First-principles data

compound	symmetry	system	method	result	expt.
Na6S5O	P31m	-0.5% biaxial strain in the (0001) plane	GGA-PBEsol	length of lattice vector a 7.393 angstrom; c-axis lattice parameter 5.217 angstrom; mass per unit volume 2.113 g/cc; avg. NN distance rNN 2.263 angstrom; shortest O–X distance (X in the first shell) 1.714 angstrom; distance from oxygen to the furthest atom in its first coordination sphere 1.714 angstrom	-
fluorite-type CoSi2	Fm-3m	-	GGA-PBEsol	length of lattice vector a 5.326 angstrom; mass per unit volume 5.060 g/cc; avg. NN distance rNN 2.306 angstrom; shortest Co–X distance (X in the first shell) 2.306 angstrom; distance from cobalt to the furthest atom in its first coordination sphere 2.306 angstrom	a = 5.365 Å, density 4.95 g/cm³ (cubic)
BaPbPI	Pmm2	-	r²SCAN	length of lattice vector a 4.327 angstrom; unit cell dimension b 5.212 angstrom; c-axis lattice parameter 8.503 angstrom; mass per unit volume 4.351 g/cc; avg. NN distance rNN 2.978 angstrom	-
TiIrO4	Cmmm	+1% uniaxial strain along [001]	GGA-PBEsol	length of lattice vector a 6.387 angstrom; unit cell dimension b 6.415 angstrom; c-axis lattice parameter 3.089 angstrom; mass per unit volume 7.981 g/cc; avg. NN distance rNN 1.968 angstrom; shortest Ti–X distance (X in the first shell) 1.971 angstrom	-
Ge3SiO8	P2/m	at 10 GPa	r²SCAN	length of lattice vector a 4.291 angstrom; unit cell dimension b 2.807 angstrom; c-axis lattice parameter 8.607 angstrom; mass per unit volume 5.989 g/cc; avg. NN distance rNN 1.818 angstrom; Ge-site bond length averaged over the 6 nearest neighbours 1.862 angstrom	-
TiNbO4	Pmn21	-2.4% biaxial strain in the (100) plane	GGA-PBEsol	length of lattice vector a 3.010 angstrom; unit cell dimension b 9.242 angstrom; c-axis lattice parameter 4.623 angstrom; mass per unit volume 5.288 g/cc; avg. NN distance rNN 1.952 angstrom; shortest O–X distance (X in the first shell) 1.933 angstrom	-
WMo2N3	Cmc21	+1.5% biaxial strain in the (001) plane	r²SCAN	length of lattice vector a 2.887 angstrom; unit cell dimension b 15.04 angstrom; c-axis lattice parameter 5.669 angstrom; mass per unit volume 11.28 g/cc; avg. NN distance rNN 2.174 angstrom; shortest Mo–X distance (X in the first shell) 2.182 angstrom	-
HfSnSe4	-	atomically thin sheet	GGA-PBE	length of lattice vector a 3.753 angstrom; unit cell dimension b 6.774 angstrom; avg. NN distance rNN 2.704 angstrom; z_max − z_min of the atomic positions 3.192 angstrom; shortest Se–X distance (X in the first shell) 2.688 angstrom; distance from selenium to the furthest atom in its first coordination sphere 2.809 angstrom	-
SnSiO4	C2	-	GGA-PBEsol	length of lattice vector a 5.252 angstrom; unit cell dimension b 9.313 angstrom; c-axis lattice parameter 8.906 angstrom; mass per unit volume 3.215 g/cc; avg. NN distance rNN 1.700 angstrom; cell angle beta (conventional cell) 90.86 °	-
InGaAl2N4	Cm	+1.5% uniaxial strain along [001]	GGA-PBE	length of lattice vector a 12.03 angstrom; unit cell dimension b 3.234 angstrom; c-axis lattice parameter 11.48 angstrom; mass per unit volume 4.984 g/cc; avg. NN distance rNN 1.944 angstrom; shortest Ga–X distance (X in the first shell) 1.925 angstrom	-
Sn4Si4C5Ge3	P3m1	+1.2% biaxial strain in the (0001) plane	rev-vdW-DF2	length of lattice vector a 3.488 angstrom; c-axis lattice parameter 26.85 angstrom; mass per unit volume 5.077 g/cc; avg. NN distance rNN 2.111 angstrom; shortest Sn–X distance (X in the first shell) 2.149 angstrom; distance from tin to the furthest atom in its first coordination sphere 2.404 angstrom	-
ScGe2SbS5	-	atomically thin sheet	GGA-PBE	length of lattice vector a 3.840 angstrom; avg. NN distance rNN 2.650 angstrom; z_max − z_min of the atomic positions 12.48 angstrom; shortest Ge–X distance (X in the first shell) 2.699 angstrom; distance from germanium to the furthest atom in its first coordination sphere 2.738 angstrom	-